Calculations on LiTaIrGa in F-43m with DFT (PBE) yield a calculated band gap of 0.82 eV.
Calculations on La₂NiO₆Pd in P2₁/c, no. 14 with r2SCAN meta-GGA yield a density of 7.32 g/cm³ and a cohesive energy of 5.72 eV/atom.
Calculations on Fe₂O₆U in P-31m, no. 162 with r2SCAN meta-GGA yield a volume of 11.4 Å³/atom.
Calculations on La₄Mg₄Pb₅ in I4/mmm, no. 139 with r2SCAN meta-GGA yield an energy of formation of -0.56 eV/atom.
With DD-RSH-CAM, we obtain for alpha-quartz O₂Si in P3₂21, no. 154 a calculated excess of the least direct gap over the band gap by DD-RSH-CAM of 0.30 eV.
Calculations on F₄FeK in Cmcm, no. 63 with r2SCAN+U fit to orders, Monte Carlo yield a Néel temperature by the fit to orders of 152 K. Experimentally, it has a Néel temperature of 137 K.
Calculations on ordered Cs₀.₇₅Rb₀.₂₅I in Pm-3m, no. 221 with r2SCAN+rVV10 yield a net moment of 0.00 μB/atom.
With r2SCAN meta-GGA, we obtain for Ba₂CaGaITe₄ in Cmc2₁, no. 36 a net moment of 0.00 μB/atom.
Calculations on CrNaTe₂ in R-3m, no. 166 with r2SCAN meta-GGA yield a largest atomic moment of 3.23 μB, a magnetisation of 0.00 T and a lead of parallel spins over the best other order of -1 meV per magnetic atom. In experiments on CrNaTe2 (P-3m1), the saturation moment per atom is 0.65 μB (single crystal, in a saturating field, 2 K, SQUID magnetometry).
Calculations on MnCo3 in Pm-3m with r2SCAN meta-GGA yield a largest atomic moment of 3.49 μB, a magnetisation of 2.24 T, a size of the spin polarisation at Fermi level of 61 % and a lead of parallel spins over the best other order of 95 meV per magnetic atom. In the lab, Co0.75Mn0.25 (alloy, Fm-3m) shows an ordered moment of 0.6 μB (for Co, average moment) and a saturation moment per atom of 0.5 μB (magnetisation).
Calculations on AlF₆LiRb₂ in Fm-3m, no. 225 with HSE06 hybrid DFT yield a calculated band gap of 9.95 eV.
Calculations on Co₃Ga₂Y in P6/mmm, no. 191 with r2SCAN meta-GGA yield a net moment of 0.00 μB/atom.
Calculations on IrRhY in Cmcm, no. 63 (no spin) with r2SCAN meta-GGA yield an energy of formation of -0.81 eV/atom.
Calculations on Y(CO₃)(OH)·H₂O in P2₁, no. 4 with HSE06 hybrid DFT yield a calculated band gap of 7.16 eV.
With r2SCAN meta-GGA, we obtain for CaCd₂F₆ in Immm, no. 71 an energy of formation of -3.08 eV/atom.
Calculations on LiN₂U in P-3m1, no. 164 with r2SCAN meta-GGA yield an energy of formation of -1.30 eV/atom.
Calculations on HgLuMgY in F-43m, no. 216 with r2SCAN meta-GGA yield a shear modulus of 29 GPa and a Young's modulus of 75 GPa.
Calculations on PtCOCl2 in P21/c with r2SCAN+D4 yield a net moment of 0.00 μB/atom.
With vdW-DF-cx, we obtain for Br₆RbRhSn in R3, no. 146 an energy of formation of -0.85 eV/atom.
Calculations on Cs₂LiO₄P in Cmc2₁, no. 36 with HSE06 hybrid DFT yield a net moment of 0.00 μB/atom.
With r2SCAN+rVV10, we obtain for Cl₃Ti in Immm, no. 71 a largest atomic moment of 0.79 μB, a magnetisation of 0.13 T, a size of the spin polarisation at Fermi level of 100 % and a lead of parallel spins over the best other order of 1 meV per magnetic atom.
Calculations on Eu2CuZnSn2 in P3m1 with r2SCAN+rVV10 yield an energy of formation of -0.59 eV/atom.
With HSE06 hybrid DFT, we obtain for ClMg₂N₄Y₃ in R-3m, no. 166 a calculated band gap of 1.84 eV.
Calculations on AlGaMn₂Ni₄ in P4/mmm, no. 123 with r2SCAN meta-GGA yield a net moment of 1.20 μB/atom.